Computed values

Within PBE+D3(BJ), Hf2TiSe6 in P-3m1 (+1.6% biaxial strain in the (11-20) plane) is found to have an energy relative to the unstrained cell of 2.787 meV/atom and a mean in-plane stress, positive in tension of 1.275 GPa.

Within PBEsol+D3(BJ), Ca4Se3Te in Cm (remark: doubtful: it includes the strain energy of another functional's geometry) is found to have an energy of formation of -1.6 eV/atom.

AlBNP in P3m1 was studied in PBEsol (remark: doubtful), where its static permittivity equals 10.

W2MoN3 in R32 (R32 configuration, 42% heteroatomic pairs) was studied in r2SCAN (remark: doubtful: it includes the strain energy of another functional's geometry), where its energy relative to the R32 order with 67% unlike pairs equals -4.018 meV/atom.

Within PBE, B3PAsSb in P3m1 is found to have a transverse speed of sound in a polycrystal of 4.806 km/s and an elastic Debye temperature of 640.7 K.

GeSi3O8 in C2/m was studied in CHGNet 0.3.0 (machine-learned potential), where its volume equals 8 Å³/atom.

TaWNbAsP2 in Cm was studied in MACE-MPA-0 (machine-learned potential), where its volume equals 16 Å³/atom.

Sc2In in P63/mmc (-2.4% isotropic strain within the (10-10) plane) was studied in PET-OMAD-S (machine-learned potential), where its volume equals 22 Å³/atom.

CrW2CN2 in Amm2 was studied in PET-OMat-S (machine-learned potential), where its shear modulus (Hill average) equals 184.0 GPa, its Young's modulus (Hill average) equals 471.6 GPa, its Poisson's ratio (Hill average) equals 0.282, its longitudinal speed of sound in a polycrystal equals 6.791 km/s, its transverse speed of sound in a polycrystal equals 3.744 km/s and its elastic Debye temperature equals 582.6 K.

LiCo2 in P63/mmc (ferromagnetic configuration) was studied in LDA (remark: doubtful: it includes the strain energy of another functional's geometry), where its energy of formation equals 0.2 eV/atom.

ScN in P63mc (at the lattice parameters of InN) was studied in PET-MAD-S 1.6 (machine-learned potential), where its bulk modulus equals 98 GPa. Experiment gives ScN (Fm-3m) a bulk modulus of 221 GPa (powder, synchrotron XRD in a diamond anvil cell to 53.9 GPa).

Within r2SCAN, Cd4Se2STe in Pmm2 (+1.5% uniaxial strain along [100]) is found to have an energy relative to the unstrained cell of 0.818 meV/atom and a uniaxial stress, positive in tension of 0.653 GPa.

MgZnO2 in R-3m was studied in r²SCAN+D3(BJ) (remark: doubtful: it includes the strain energy of another functional's geometry), where its energy relative to the R3m structure equals -40.18 meV/atom.

Ga3Al2As3Sb2 in I-4m2 (+1.5% uniaxial strain along [110], other dimensions held) was studied in PBE, where its mean distance to the nearest neighbour equals 2.560 Å, its shortest distance from As to its first shell of neighbours equals 2.533 Å and its longest distance from As to its first shell of neighbours equals 2.538 Å.

TiSiC2 in P3m1 was studied in r2SCAN, where its hole mass (harmonic mean over directions) equals 0.667 m_e, its shear modulus (Hill average) equals 89.96 GPa, its Young's modulus (Hill average) equals 233.6 GPa, its elastic constant C11 equals 357.5 GPa and its elastic constant C12 equals 109.2 GPa.

RuNiGa2 in P4/mmm was studied in LDA, where its volume equals 12 Å³/atom.